Computed values

[BEEF-vdW] CoZn6Pd (P4/mmm), at 15 GPa: average volume per atom = 12.6 A^3/atom
[r²SCAN] C40 TiSi2 (P6222), +1% biaxial strain in the (10-10) plane: average volume per atom = 14.2 A^3/atom; vs measured: unstrained TiSi2 (Fddd): volume = 14.14 Å³/atom (diffraction)
[GW (G₀W₀@PBEsol)] CuAgP2O4 (P1): computed direct band gap = 4.382 eV
[LDA] triclinic C4H12Br6O4Ta2 (P-1), at 1.5 GPa (remark: doubtful): average electron effective mass = 5.03 m_0
[PBEsol] monoclinic ScMnF5 (C2/c): lattice constant a = 8.811 Å, unit-cell parameter b = 6.446 Å, c-axis lattice parameter = 7.751 Å, ρ_calc = 3.285 g/cm^3, mean NN distance = 1.998 Å, lattice angle β of the conventional cell = 116.5 deg
[PBEsol] rhombohedral Pb3Zn2Te5 (R-3m): density of electronic states g(E) within roughly 0.2 eV on either side of the Fermi level = 0.124 states/eV per atom
[PBEsol] tetragonal In2AgSb (P4/mmm) (remark: without LO-TO splitting): highest phonon wavenumber at q = 0 (without LO–TO splitting) = 117 cm^-1
[r²SCAN] monoclinic InAl4BAs6 (Cm), on the lattice of InAl4BP6: photon energy at which the absorption coefficient reaches 10 μm⁻¹ = 3.155 eV, 589 nm reflectivity = 29.32 %, refractive index at 589 nm = 3.360, absorption index k at 589 nm = 0.074, refractive index at 193 nm = 1.674, absorption index k at 193 nm = 3.033
[RPA@PBEsol] Co3Al (P4/mmm) (remark: doubtful: it includes the strain energy of another functional's geometry): formation enthalpy = -0.16 eV per atom
[SevenNet-0 (machine-learned potential)] SrAg4Zn (P-6m2): formation enthalpy = -0.20 eV per atom
[PET-OMat-S (machine-learned potential)] Zr4HfAlN6 (C2/m): formation enthalpy = -1.37 eV per atom
[r²SCAN] orthorhombic Cr2B (Fddd), +3% uniaxial strain along [100] (remark: doubtful: the average over energy may be far from the value at the Fermi level itself, and can even change the other way): density of electronic states g(E) within roughly 0.4 eV on either side of the Fermi level = 0.763 states/eV per atom
[r²SCAN] IrCuAl2 (Cmme), -0.8% uniaxial strain along [010]: maximum first-shell Al–neighbour separation r_max = 3.114 Å, mean transverse normal strain = 0.191 %
[PET-OMAD-S (machine-learned potential)] rhombohedral KTlBa2Br6 (R3): C44 = 3.94 GPa, Poisson's ratio νH in the Hill approximation = 0.396, speed of sound (longitudinal, polycrystalline) = 2.168 km s⁻¹, transverse elastic wave velocity in the polycrystal = 0.900 km s⁻¹, elastic Debye temperature θD = 87.82 K
[PBEsol] orthorhombic ZrV2S (Cmcm): elastic Debye temperature θD = 552.8 K
[PBEsol] tetragonal Pd8Cd (I4/mmm): average volume per atom = 14.9 A^3/atom